Compound & Symmetry & Case & Method & Remark & Result & observed \\
\hline
Au5Ba & P6/mmm, No. 191 & +3% uniaxial strain along [1-100] & LDA & doubtful: the k-mesh, or the interpolation on it, may be too coarse & DOS within ~0.2 eV of EF 0.456 states/eV per atom & - \\
BiSn & Fm-3m, No. 225 & - & PBEsol & - & DOS within ~0.2 eV of EF 0.565 states/eV per atom; Hill-averaged shear modulus GH 24.13 GPa; Hill Young's modulus EH 63.03 GPa; C11 131.7 GPa; C12 15.31 GPa; C44 12.11 GPa & - \\
η2-AlCu & - & - & r2SCAN & - & DOS within ~0.2 eV of EF 0.185 states/eV per atom & - \\
RhRu3 & P-6m2, No. 187 & -1% biaxial strain in the (0001) plane & PBE & - & DOS within ~0.2 eV of EF 0.890 states/eV per atom; Fermi velocity averaged over the Fermi surface 5.270 10⁵ m/s; energy relative to the unstrained structure 5.043 meV/atom; mean biaxial stress (tension positive) -6.350 GPa & - \\
GePtRuSi & Pmc21, No. 26 & - & PBE & doubtful & DOS within ~0.2 eV of EF 0.115 states/eV per atom & - \\
NiRu2 & Cmme, No. 67 & on the lattice of Fe2Ni & LDA & - & DOS within ~0.2 eV of EF 1.521 states/eV per atom & - \\
CGeSi2 & P-4m2, No. 115 & +2% biaxial strain in the (001) plane, other dimensions held & GFN1-xTB (tight binding) & - & DOS within ~0.2 eV of EF 0.078 states/eV per atom; energy relative to the unstrained structure 11.19 meV/atom; mean biaxial stress (tension positive) 5.335 GPa & - \\
Gd2Ge2Mg & P4/mbm, No. 127 & +0.5% biaxial strain in the (100) plane & PBEsol & - & DOS within ~0.2 eV of EF 0.342 states/eV per atom; spin polarisation in the vicinity of the Fermi level -4.95 %; highest spin moment of any atom 6.822 μ_B; energy relative to the unstrained structure 0.431 meV/atom; mean biaxial stress (tension positive) 0.721 GPa & - \\
TaMoTe4 & - & sheet & PBE & - & DOS within ~0.2 eV of EF 0.730 states/eV per atom & - \\
BiCd3P & P3m1, No. 156 & at 2 GPa & revPBE+D3(BJ) & - & DOS within ~0.2 eV of EF 0.302 states/eV per atom & - \\
AuAgGa2 & Fm-3m & - & PBE & - & DOS within ~0.2 eV of EF 0.354 states/eV per atom; Fermi velocity averaged over the Fermi surface 11.68 10⁵ m/s & - \\
HfPtSSe3 & P3m1, No. 156 & - & LDA & - & DOS within ~0.2 eV of EF 0.130 states/eV per atom & - \\
rhombohedral Ni3S2 & - & +1.2% biaxial strain in the (11-20) plane & PBE & - & DOS within ~0.2 eV of EF 0.439 states/eV per atom; energy relative to the unstrained structure 2.195 meV/atom; mean biaxial stress (tension positive) 2.275 GPa & - \\
InN & P-6m2 & - & PBE & - & DOS within ~0.2 eV of EF 0.189 states/eV per atom; Fermi velocity averaged over the Fermi surface 4.011 10⁵ m/s; energy difference ΔE with respect to the wurtzite phase 576.2 meV/atom & - \\
AuInLiSn & F-43m, No. 216 & - & LDA & - & DOS within ~0.2 eV of EF 0.467 states/eV per atom & - \\
Br2Cu2Se & Pmmm, No. 47 & at 4 GPa & PBEsol+D3(BJ) & - & DOS within ~0.2 eV of EF 0.781 states/eV per atom & - \\
CuNiS2Se2 & P2/m, No. 10 & +1.5% uniaxial strain along [001] & PBE & - & DOS within ~0.2 eV of EF 0.579 states/eV per atom & - \\
NbO4V & Cmmm, No. 65 & +3.6% biaxial strain in the (001) plane & r2SCAN & - & DOS within ~0.2 eV of EF 0.375 states/eV per atom; spin polarisation in the vicinity of the Fermi level 73.78 %; highest spin moment of any atom 1.549 μ_B & - \\
GeNiPtSi & P21/m, No. 11 & - & PW91 & - & DOS within ~0.2 eV of EF 0.346 states/eV per atom & - \\
Ag3Sb & Pmm2 & +1% biaxial strain in the (100) plane & r2SCAN & - & DOS within ~0.2 eV of EF 0.304 states/eV per atom; mean biaxial stress (tension positive) 0.945 GPa & - \\
CrN2W & Pmm2, No. 25 & -1% uniaxial strain along [010] & r2SCAN & - & DOS within ~0.2 eV of EF 0.618 states/eV per atom; Fermi velocity averaged over the Fermi surface 3.334 10⁵ m/s; energy relative to the unstrained structure 2.025 meV/atom; uniaxial stress σ (positive in tension) -6.794 GPa & - \\
AsHg2Na4Sb & Amm2, No. 38 & - & PBEsol+D3(BJ) & - & DOS within ~0.2 eV of EF 0.326 states/eV per atom & - \\
GeNi2Pd2Si3 & Pm, No. 6 & +0.75% biaxial strain in the (010) plane & r2SCAN & - & DOS within ~0.2 eV of EF 0.263 states/eV per atom; energy relative to the unstrained structure 1.015 meV/atom; mean biaxial stress (tension positive) 1.227 GPa & - \\
AgAl3 & C2/m, No. 12 & - & PBEsol & doubtful: the k-mesh, or the interpolation on it, may be too coarse & DOS within ~0.2 eV of EF 0.324 states/eV per atom & - \\
B20 MnSi & P213 & - & LDA & - & DOS within ~0.2 eV of EF 0.662 states/eV per atom; spin polarisation in the vicinity of the Fermi level -41.48 %; highest spin moment of any atom 1.042 μ_B & ordered moment 0.4 μB (cubic B20, for Mn, 0 K) \\
Sn2GePb5 & Pmm2 & +1% biaxial strain in the (001) plane & PBE & - & DOS within ~0.2 eV of EF 0.231 states/eV per atom; energy relative to the unstrained structure 0.951 meV/atom; mean biaxial stress (tension positive) 0.352 GPa & - \\
STaTe & P-6m2, No. 187 & - & optB88-vdW & - & DOS within ~0.2 eV of EF 1.078 states/eV per atom & - \\
Pt & Fm-3m, No. 225 & - & r2SCAN & - & DOS within ~0.2 eV of EF 1.748 states/eV per atom; Fermi velocity averaged over the Fermi surface 4.362 10⁵ m/s; direction-averaged ωp 8.800 eV; orientationally averaged ρλ figure of merit 3.610 10⁻¹⁶ Ω m² & plasma energy 5.1 eV \\
HfN2Ti & Pmmn, No. 59 & +1.5% biaxial strain in the (001) plane & r2SCAN & - & DOS within ~0.2 eV of EF 0.373 states/eV per atom & - \\
As2BaCoNi & I-4m2, No. 119 & - & LDA & - & DOS within ~0.2 eV of EF 0.989 states/eV per atom; spin polarisation in the vicinity of the Fermi level -10.95 % & - \\
MoPtS4 & P-6m2, No. 187 & - & PBE & - & DOS within ~0.2 eV of EF 0.540 states/eV per atom & - \\
Co4MoNi3 & P-4m2, No. 115 & - & SCAN & - & DOS within ~0.2 eV of EF 0.763 states/eV per atom; spin polarisation in the vicinity of the Fermi level -20.66 %; highest spin moment of any atom 2.065 μ_B & - \\